DFT results

At the WC level, MoTe₂F [R-3m, no. 166] shows an average DOS within approximately ±0.2 eV of the Fermi level of 0.607 states/eV per atom and a ⟨v_F⟩ of 3.652 10⁵ m/s.

According to PET-OMat-S (machine-learned potential), Fe₅Sn₂Si [Cmmm, no. 65] (remark: not the ground state) has a ΔH_f of 0.08 eV/atom.

According to DFT-LDA, YAu₄In [Cmmm, no. 65] (at the lattice parameters of YZn₄In) has an average DOS within approximately ±0.2 eV of the Fermi level of 0.486 states/eV per atom.

According to PET-OMat-S (machine-learned potential), CoCu2 [P-3m1] (-1.5% biaxial strain in the (0001) plane) has a strain energy of 5.725 meV atom⁻¹ and a direction-averaged in-plane stress σ_ip (positive for tension) of -5.622 GPa.

At the rev-vdW-DF2 level, Sn₃S₂Se₂Te₂ [P3m1, no. 156] shows a ΔH_f of -0.27 eV/atom.

At the DFT-LDA level, C₂₃H₆F₁₀O₂S₂ [P-1, no. 2] (at 1 gigapascals) shows a calculated lowest direct bandgap of 1.240 eV.

According to DFT-LDA, FeCoPt [P6₃/mmc, no. 194] (at 1.5 gigapascals) has a net magnetic moment μ of 1.59 Bohr magnetons per atom.

At the MACE-MPA-0 (machine-learned potential) level, Ti₄Mn₃Rh [P4/mmm, no. 123] (uniaxial [110] strain of -3%) shows a strain energy of 6.564 meV atom⁻¹ and a stress along the uniaxial loading direction (positive for tension) of -5.098 GPa.

At the WC level, Ti₆ScInN₂ [P4/mmm, no. 123] (remark: doubtful: it includes the strain energy of another functional's geometry) shows a ΔH_f of -0.98 eV/atom.

At the HSE level, KRbSe₂O₈F₂ [P1, no. 1] (-2% isotropic strain within the (010) plane) shows a volume of 17.4 Å³ per atom.

At the r²SCAN level, Sc₃Ga₂Al₂N₇ [R3m, no. 160] (uniaxial [11-20] strain of +2.4%, laterally clamped) shows a hole effective mass m_h* harmonically averaged over directions of 0.555 m0, a strain energy of 8.032 meV atom⁻¹ and a stress along the uniaxial loading direction (positive for tension) of 10.53 GPa.

In the lab, K3Bi (P63/mmc) at ambient pressure shows a volume of 45.17 Å³/atom (diffraction). According to r²SCAN, hexagonal potassium bismuthide [P6₃/mmc, no. 194] (at 1 gigapascals) has a volume of 42.1 Å³ per atom.